Simulation summary

Ag3Mn(NO3)F6 [P1, triclinic] / r²SCAN / E_f -1.44 eV/atom
NiVF4 [P2/c, monoclinic] / r2SCAN+U / theoretical band gap Eg 1.80 eV
Sc2SeS2 [Fddd, orthorhombic] / r2SCAN+rVV10 / theoretical band gap Eg 0.98 eV
monoclinic tungsten dioxide [P2_1/c, monoclinic] / HSE / mean atomic volume 11.0 A^3/atom; vs measured: volume 11.09 Å³/atom (diffraction)
YPdSb [P6_3mc, hexagonal] / r²SCAN / magnetic moment per atom 0.00 μB/atom
NiCoMoS4 [P1, triclinic] / r2SCAN+rVV10 / mean atomic volume 15.9 A^3/atom
Ni5Pt7 [P4/mmm, tetragonal], double counting: fixed, bands: pbesol, kelvin: 600 / PBEsol+DMFT at 600 K with a fixed double counting, paramagnetic / gap in the paramagnetic DMFT spectral function 0.0 eV / ratio of the DMFT effective mass to the band mass 1.57 / Sommerfeld constant per formula unit calculated within DMFT 79.1 mJ/(mol K²) / largest long-lived local moment of the paramagnet along a single axis from dynamical mean-field theory 0.40 μ_B / maximum DMFT instantaneous local moment √⟨m_z²⟩ 1.08 μ_B
Cu16Fe6O17 [C2, monoclinic] / HSE / magnetic moment per atom 0.00 μB/atom
Y2Fe3Si4 [Ibam, orthorhombic] / r²SCAN / maximum magnetic moment on an individual atom 1.59 μ_B / μ_0M_s 0.05 T / Fermi-level spin polarization magnitude 7 % / energy of the lowest non-ferromagnetic order relative to the ferromagnetic state -37 meV per magnetic atom
Zr6AlGe [P4_2, tetragonal] / r²SCAN (remark: the magnetic order is undecided) / maximum magnetic moment on an individual atom 0.18 μ_B / μ_0M_s 0.00 T / Fermi-level spin polarization magnitude 0.00 % / energy of the lowest non-ferromagnetic order relative to the ferromagnetic state -1 meV per magnetic atom
Ba2CuO3 [Immm, orthorhombic] / HSE / magnetic moment per atom 0.00 μB/atom
LiMn2N3 [R-3m, rhombohedral] / r²SCAN / maximum magnetic moment on an individual atom 2.01 μ_B / μ_0M_s 0.00 T / Fermi-level spin polarization magnitude 0.00 % / energy of the lowest non-ferromagnetic order relative to the ferromagnetic state -184 meV per magnetic atom